{"compound": "PtS2", "space_group": "#164", "system": "two-dimensional crystal, 2 layers", "method": "PBEsol", "ionization potential [eV]": 5.61}
{"compound": "NiAl (001)", "space_group": "#59", "system": "10.2 Å film", "method": "PBE", "vacuum work function [eV]": 3.83, "observed": "NiAl (CsCl structure (B2), Pm-3m): work function = 4.81 eV ((110) face, photoemission low-energy cutoff)"}
{"compound": "ZnSiN2", "space_group": "#160", "system": "Cu dopant on a Zn site (Cu_Zn), 1 in 7", "method": "r²SCAN+rVV10", "total magnetization of the cell [μB]": 1, "max. atomic spin moment m_s [μB]": 0.369}
{"compound": "thortveitite-type Y2Si2O7", "system": "neutral Y self-interstitial (Y_i), 33-atom cell", "method": "PBE", "maximum change in position of a host atom [Å]": 0.735}
{"compound": "K4ZnAsP", "space_group": "R3m", "method": "PBEsol+D3(BJ)", "effective mass of electrons [mₑ]": 0.26}
{"compound": "ZnGeN2", "space_group": "#166", "system": "neutral vacant Ge site (Va_Ge), 28-atom cell", "method": "LDA", "remark": "doubtful: the moment doesn't fit the electron count, so bands are partly filled on this k-mesh", "total magnetization of the cell [μB]": 1.415, "max. atomic spin moment m_s [μB]": 0.139}
{"compound": "Hg2Zn3S5 (11-20)", "space_group": "#160", "system": "3.9 Å film", "method": "rev-vdW-DF2", "ionization potential [eV]": 5.95}
{"compound": "MnFeNi", "space_group": "#156", "method": "PBEsol", "wavenumber of the lowest-lying optical phonon at the Brillouin zone centre (negative if imaginary) [cm-1]": 124.0}
{"compound": "CaY2TeSe3", "space_group": "#6", "method": "revPBE", "calculated band gap E_g [eV]": 1.04}
{"compound": "SnSi2C3", "space_group": "#44", "method": "PET-MAD-S 1.6 (machine-learned potential)", "cell volume per atom [Å³ per atom]": 12.1}
{"compound": "TiNbO4", "system": "(100) film, about 10 Å thick ({110} on the underlying tetragonal axes), with Se for the outermost O", "method": "PBEsol", "total magnetic moment per atom [μB per atom]": 0.07}
{"compound": "AlAs", "system": "film, in (10-10) orientation,, about 14 Å thick", "method": "PBE+D3(BJ)", "calculated E_g^dir [eV]": 1.661}
{"compound": "InGaAsSb", "space_group": "#160", "system": "Si dopant on a Ga site (Si_Ga), 1 in 7", "method": "PBEsol", "energy of substitution [eV]": 1.14}
{"compound": "Hf", "space_group": "Fm-3m", "system": "(110) surface, 4.7 Å film", "method": "CHGNet 0.3.0 (machine-learned potential)", "surface energy per unit area [J m-2]": 1.60}
{"compound": "alpha-V2O5", "space_group": "#59", "method": "HSE06", "calculated largest spacing between adjacent energy levels near the Fermi level [eV]": 3.228, "calculated gap between the highest occupied and lowest unoccupied levels [eV]": 3.228, "observed": "optical gap = 2.3 eV (orthorhombic layered (Pmmn), single crystal, 300 K, transmission EELS)"}
{"compound": "Fe7Co4Ni3", "space_group": "P4/mmm", "method": "PBE", "density of electronic states g(E) within roughly 0.4 eV on either side of the Fermi level [states/eV per atom]": 1.046, "degree of spin polarisation around E_F [%]": -69.65, "max. atomic spin moment m_s [μB]": 2.707}
{"compound": "In2TeSe", "space_group": "#160", "method": "PBE+D3", "remark": "without LO-TO splitting", "top zone-centre optical mode [cm-1]": 209}
{"compound": "Sb2Se2Te", "system": "two-dimensional crystal", "method": "PBE", "calculated largest spacing between adjacent energy levels near the Fermi level [eV]": 0.764, "calculated gap between the highest occupied and lowest unoccupied levels [eV]": 0.764}
{"compound": "WMoO6", "space_group": "#6", "system": "two-dimensional crystal, 2 layers", "method": "rev-vdW-DF2", "calculated E_g^dir [eV]": 1.628}
{"compound": "CdHgS2 (11-20)", "space_group": "#160", "system": "4.1 Å film", "method": "HSE06@PBE", "calculated band gap E_g [eV]": 2.49}
{"compound": "PtNiCuAl3", "space_group": "P4mm", "system": "neutral Al-on-Cu antisite, 24-atom cell", "method": "r2SCAN", "remark": "doubtful: a label or description may not fit the structure that was computed", "average outward relaxation of the first-neighbor shell around the defect [Å]": 0.016}
{"compound": "Li2TaNbO6", "space_group": "R3", "system": "Ti substituting for Ta, 1 in 4", "method": "PBEsol", "a [Å]": 5.124, "unit cell dimension c [Å]": 13.78, "⟨d⟩ from the doped site to its 6 NNs [Å]": 1.972, "relative change in volume per atom [%]": -0.460}
{"compound": "La2Ni2In", "space_group": "P4/mbm", "system": "(100) surface, 11.3 Å film", "method": "r2SCAN", "surface energy per unit area [J m-2]": 1.13}
{"compound": "TiO2 (001)", "space_group": "#62", "system": "18.0 Å film", "method": "PBE", "ionization potential [eV]": 6.61, "observed": "TiO2 (P42/mnm): ionisation energy = 7.36 eV (single crystal, (001) face, photoelectron spectroscopy)"}
{"compound": "4H-SiC", "space_group": "P63mc", "system": "Sb substituting for Si (site 2 of 2), 1 in 16", "method": "MS2", "remark": "doubtful: it includes the strain energy of another functional's geometry", "energy of substitution [eV]": 4.89}
{"compound": "Pt2GeSi", "space_group": "#51", "method": "r2SCAN", "a [Å]": 4.945, "lattice parameter b [Å]": 4.949, "unit cell dimension c [Å]": 4.997}
{"compound": "Ce2O3 (0001)", "space_group": "#164", "system": "17.8 Å film", "method": "PBEsol", "surface energy per unit area [J m-2]": 0.81}
{"compound": "SnF4", "space_group": "#139", "system": "two-dimensional crystal, 4 layers", "method": "r²SCAN+rVV10", "EA [eV]": 7.02}
{"compound": "CuIn2S4", "space_group": "#227", "method": "LDA", "remark": "doubtful", "density of electronic states g(E) within roughly 0.4 eV on either side of the Fermi level [states/eV per atom]": 0.510}
{"compound": "In3GaP4", "space_group": "R3m", "system": "neutral In-on-P antisite (site 2 of 4), 32-atom cell", "method": "PBEsol+D3", "remark": "doubtful", "total magnetization of the cell [μB]": 0.122, "max. atomic spin moment m_s [μB]": 0.030}
{"compound": "ZnP2O6 (001)", "space_group": "#15", "system": "4.7 Å film", "method": "PBE", "ionization potential [eV]": 8.26}
{"compound": "Cs2AgCuO2", "space_group": "#12", "method": "PBE", "bulk modulus K [GPa]": 18}